First-principles data

G0W0@r2SCAN predicts that Be(OH)2 in P212121 has an onset energy of fast electron-initiated impact ionization (G0W0) of 16.32 eV, a calculated G₀W₀ bandgap Eg entering the impact ionisation rates of 9.40 eV, a fast impact ionisation onset E_onset for holes (G₀W₀) of 18.1 eV and a G0W0 electron lifetime at 15 eV above the CBM of 16.24 fs.

G0W0@r2SCAN predicts that YAlCO in P63mc has an onset energy of fast electron-initiated impact ionization (G0W0) of 6.77 eV, a calculated G₀W₀ bandgap Eg entering the impact ionisation rates of 2.56 eV, a fast impact ionisation onset E_onset for holes (G₀W₀) of 5.7 eV and a G0W0 electron lifetime at 15 eV above the CBM of 0.70 fs.

G0W0@r2SCAN gives SbAs3Te6 in P21/m an onset energy of fast electron-initiated impact ionization (G0W0) of 2.93 eV, a calculated G₀W₀ bandgap Eg entering the impact ionisation rates of 0.66 eV, a fast impact ionisation onset E_onset for holes (G₀W₀) of 2.7 eV and a G0W0 electron lifetime at 15 eV above the CBM of 0.44 fs.

G0W0@r2SCAN gives In2SbP in I-42d an onset energy of fast electron-initiated impact ionization (G0W0) of 4.93 eV, a calculated G₀W₀ bandgap Eg entering the impact ionisation rates of 0.72 eV, a fast impact ionisation onset E_onset for holes (G₀W₀) of 3.8 eV and a G0W0 electron lifetime at 15 eV above the CBM of 0.47 fs.

G0W0@r2SCAN gives BaCdF4 in I41/amd an onset energy of fast electron-initiated impact ionization (G0W0) of 13.76 eV, a calculated G₀W₀ bandgap Eg entering the impact ionisation rates of 7.81 eV and a G0W0 electron lifetime at 15 eV above the CBM of 5.27 fs.

G0W0@r2SCAN gives HgHS in P21/c an onset energy of fast electron-initiated impact ionization (G0W0) of 6 eV, a fast impact ionisation onset E_onset for holes (G₀W₀) of 8.0 eV, a G0W0 electron lifetime at 15 eV above the CBM of 0.64 fs and a calculated G₀W₀ bandgap Eg entering the impact ionisation rates of 2.63 eV.

G0W0@r2SCAN gives MgCd7Te8 in F-43m an onset energy of fast electron-initiated impact ionization (G0W0) of 6.49 eV, a calculated G₀W₀ bandgap Eg entering the impact ionisation rates of 1.99 eV, a fast impact ionisation onset E_onset for holes (G₀W₀) of 7.7 eV and a G0W0 electron lifetime at 15 eV above the CBM of 0.56 fs.

G0W0@r2SCAN gives InSbSe3 in Pnma an onset energy of fast electron-initiated impact ionization (G0W0) of 4.99 eV, a calculated G₀W₀ bandgap Eg entering the impact ionisation rates of 1.60 eV, a fast impact ionisation onset E_onset for holes (G₀W₀) of 3.2 eV and a G0W0 electron lifetime at 15 eV above the CBM of 0.54 fs. Measurements on InSbSe3 (Pnma) find a band gap of 0.92 eV (optical measurement).

G0W0@r2SCAN predicts that GeS in Cmcm has an onset energy of fast electron-initiated impact ionization (G0W0) of 4.46 eV, a calculated G₀W₀ bandgap Eg entering the impact ionisation rates of 0.85 eV, a fast impact ionisation onset E_onset for holes (G₀W₀) of 4.3 eV and a G0W0 electron lifetime at 15 eV above the CBM of 0.46 fs. In the lab, GeS (orthorhombic, Pnma) shows a band gap of 1.65 eV (direct).

G0W0@r2SCAN gives perovskite CaHfS3 an onset energy of fast electron-initiated impact ionization (G0W0) of 5.91 eV, a calculated G₀W₀ bandgap Eg entering the impact ionisation rates of 2.67 eV and a G0W0 electron lifetime at 15 eV above the CBM of 0.53 fs.

G0W0@r2SCAN predicts that ZrSnS3 in Pnma has an onset energy of fast electron-initiated impact ionization (G0W0) of 4.99 eV, a calculated G₀W₀ bandgap Eg entering the impact ionisation rates of 1.53 eV, a fast impact ionisation onset E_onset for holes (G₀W₀) of 4.3 eV and a G0W0 electron lifetime at 15 eV above the CBM of 0.51 fs. When it is measured, the band gap is 1.16 eV (powder, optical measurement).

G0W0@r2SCAN predicts that Cd2SbAs2I in C2/c has an onset energy of fast electron-initiated impact ionization (G0W0) of 4.6 eV, a calculated G₀W₀ bandgap Eg entering the impact ionisation rates of 1.77 eV, a fast impact ionisation onset E_onset for holes (G₀W₀) of 3.8 eV and a G0W0 electron lifetime at 15 eV above the CBM of 0.51 fs.